Calculated properties

Calculations on OI2 in I4_1/amd with rVV10 yield a V/N of 26.7 Å³ per atom.

With LDA, we obtain for K2AgF5 in P4/mmm a V/N of 16.2 Å³ per atom.

Calculations on Te2Se in R3m (P = 1 GPa) with r²SCAN+D3(BJ) yield an a of 4.034 Å, a unit cell dimension c of 19.03 Å, a mass density of 6.207 g cm⁻³, an average nearest-neighbor distance of 2.886 Å, a shortest Te nearest-neighbour distance of 2.834 Å and a maximum distance from Te to its first-shell neighbors of 2.991 Å.

Calculations on Sn2Pb4SiO8 in I-4m2 with r2SCAN yield an electron band mass of 0.48 m₀.

With LDA, we obtain for AuKS in Cmcm a calculated lowest direct bandgap of 2.051 eV.

Calculations on Rb2LiScF6 in Fm-3m with LDA yield a V/N of 13.3 Å³ per atom.

With BEEF-vdW, we obtain for In4AuSb2As3 in Imm2 a DOS near EF (about ±0.4 eV) of 0.441 states/eV per atom and a mixing energy relative to In4AuSb5 and In4AuAs5 in the Imm2 structure of 1.932 meV per atom.

With HSE06, we obtain for Al3AgAs2Te2 in P-4m2 (biaxial ε∥ = -0.8%, (100) plane) a calculated energy gap of 1.52 eV.

Calculations on CMo2 in P-3m1 (biaxial ε∥ = -0.75%, (10-10) plane) with mBEEF yield a DOS near EF (about ±0.2 eV) of 0.441 states/eV per atom, a ⟨vF⟩ of 6.748 10⁵ m/s, a total energy per atom referenced to zero strain of 2.599 meV per atom and an average in-plane stress (tensile positive) of -4.475 GPa.

With HSE06, we obtain for MgZn3O4 in P-4m2 a calculated lowest direct bandgap of 2.793 eV. When Mg0.25Zn0.75O (alloy, wurtzite, P63mc) is measured, the band gap is 3.8 eV (film, 300 K, optical absorption).

Calculations on Cd2PbSeTe2 in Cm (-0.75% strain applied along the [010] axis) with PBEsol yield a total energy per atom referenced to zero strain of 0.193 meV per atom and a σ_uniaxial (tensile > 0) of -0.232 GPa.

Calculations on BaMgTeSe in Pm with PBEsol yield a V/N of 29.8 Å³ per atom.

With r2SCAN, we obtain for TiAg3F7 in R3m (-2% strain applied along the [11-20] axis) an ε(0) of 9.1.

Calculations on Bi10SrBa in C2/m with vdW-DF3-opt2 yield a DOS near EF (about ±0.4 eV) of 0.538 states/eV per atom.

With vdW-DF2, we obtain for CuYSTe in R-3m a V/N of 26.0 Å³ per atom.

With PBEsol, we obtain for Zr3N in P6_322 a DOS near EF (about ±0.4 eV) of 0.755 states/eV per atom and a highest phonon frequency at q = 0 for the cell used in the calculation of 510.9 cm^-1.